formula  space group  case  functional  remark  result  measured
monoclinic SnCdLi₂Se₂Te₂  C2, no. 5  -  PBEsol  -  volume 28.5 Å³ per atom  -
tetragonal Fr₂GeCl₄  I4/mmm, no. 139  -  PBEsol  -  lowest optical phonon at the zone centre (negative if imaginary) -67.27 cm⁻¹  -
CsOsF6  R-3  -  r2SCAN+D3(BJ)-ATM  -  volume 17.4 Å³ per atom  -
trigonal silicon carbide (SiC)  P3m1, no. 156  -3% uniaxial strain along [11-20]  PET-OMAD-S (machine-learned potential)  without LO-TO splitting  highest zone-center phonon 923 cm⁻¹  unstrained SiC (3-layer polytype, F-43m): highest zone-centre phonon 795 cm⁻¹ (Raman)
Li2TlAsI6  R-3  -  RS-DDH  -  theoretical smallest direct gap 2.931 eV  -
ilmenite-type magnesium metagermanate  R3̄, no. 148  +1% uniaxial strain along [0001]  r2SCAN  -  lowest optical phonon at the zone centre (negative if imaginary) 203.8 cm⁻¹; mean lattice thermal conductivity at 300 K 16.39 W/(m K); lattice thermal conductivity across the c axis at 300 K 17.71 W/(m K); lattice thermal conductivity along the c axis at 300 K 13.75 W/(m K); mean lattice thermal conductivity at 300 K with a single isotope of each element 16.84 W/(m K)  -
trigonal HfSeTe  P3m1, no. 156  at 4.5 GPa  LDA (VWN)  -  density of states within about 0.2 eV of the Fermi level 0.260 states/eV per atom; mean Fermi velocity 4.294 10⁵ m/s  -
orthorhombic Ir₃Ru₃Ti₃Cd₂Mg  Imm2, no. 44  -  MACE-MPA-0 (machine-learned potential)  -  formation energy -0.37 eV per atom  -
TiNb3Cu2Al6  R3m  -  r2SCAN  -  volume 15.1 Å³ per atom  -
rhombohedral ZnCuMgSr  R3m, no. 160  -  r2SCAN  -  density of states within about 0.2 eV of the Fermi level 0.488 states/eV per atom; mean Fermi velocity 6.611 10⁵ m/s; Drude plasma energy (mean over directions) 5.504 eV; Drude plasma energy (in the basal plane) 6.061 eV; Drude plasma energy (along c) 4.175 eV; resistivity times mean free path, ρλ (mean over directions) 13.37 10⁻¹⁶ Ω m²  -
Ru3Pt2Ni  P4/mmm  +1.5% biaxial strain in the (100) plane  mBEEF  -  theoretical band gap 0.00 eV  -
VW2Mo5  I4/mmm  -  HSE06  -  theoretical band gap 0.00 eV  -